Calculations on AsCo2Cu2Sb [P4mm] with DFT-PBE yield an electronic DOS in a window of about ±0.4 eV centered on the Fermi energy of 0.702 states/eV per atom, a spin polarization near EF of 7.06 % and a maximum spin magnetic moment on a single atom of 0.241 Bohr magnetons. Calculations on the (010) surface of GeSiO4 [P21/c] (6.5 Å film) with DFT-PBE yield a valence band maximum below the vacuum level of 8.63 eV. With DFT-PBEsol, we obtain for the (110) facet of C2Ca-I (10.8 Å film) a valence band maximum below the vacuum level of 4.92 eV. Calculations on Sb2SeTe2 [R-3m] with PBE+D4 (remark: doubtful: the gap is so narrow that the bands may be crossed or inverted) yield a calculated band gap of 0.03 eV. When Sb2SeTe2 (alloy, R-3m) is measured, the band gap is 0.42 eV (98 K, FTIR). Calculations on YTaMo2W2 [Imm2] with MACE-MPA-0 (machine-learned potential) yield an arithmetic mean of the Voigt and Reuss shear moduli of 60.82 GPa, an E_VRH of 165.1 GPa, a Γ-point frequency of the computational cell's topmost phonon branch of 198.1 cm-1, an enthalpy of mixing ΔH_mix from the F-43m end members YTaW4 and YTaMo4 of 3.530 meV per atom, an isotropic Poisson ratio (VRH) of 0.357 and a longitudinal acoustic velocity (polycrystalline average) of 4.696 km s⁻¹. With DFT-PBE, we obtain for a neutral W-site vacancy (VW) (site 2 of 4) in S3Se5W4 [P3m1] (36-atom cell, from the pure elements) (remark: doubtful: it includes the strain energy of another functional's geometry) an E_f of 4.77 eV. With PBE+D2, we obtain for the (110) facet of HLi4N [I41/a] (3.4 Å film) a conduction band minimum below the vacuum level of 1.46 eV. Calculations on N2OSi2 [Cmc21] with DFT-PBE yield an average volume per atom of 12.2 A^3/atom. Experiment gives N2OSi2 (Cmc21) a volume of 11.70 Å³/atom (diffraction). Calculations on the (11-20) surface of GeSi3 [P3m1] (7.8 Å film, hydrogen-capped) with PBE0@PBE yield a conduction band minimum below the vacuum level of 2.57 eV. With PBE+D3(BJ), we obtain for a neutral Se vacancy (next to 2 S) in SeS [P2] (24-atom cell) (remark: doubtful) a calculated widest gap in the density of states around EF of 0.752 eV and a calculated E_LUMO − E_HOMO of 0.000 eV. With PBE+D3(BJ), we obtain for a neutral P-on-Al antisite (next to 1 N) in GaAl3N3P [P3m1] (32-atom cell, from the pure elements) (remark: doubtful: it includes the strain energy of another functional's geometry) an E_f of 0.55 eV. With PBE0, we obtain for Mo2O9W [Cmmm] (remark: doubtful: it includes the strain energy of another functional's geometry) an enthalpy of mixing ΔH_mix from the P6/mmm end members WO3 and MoO3 of 1.110 meV per atom.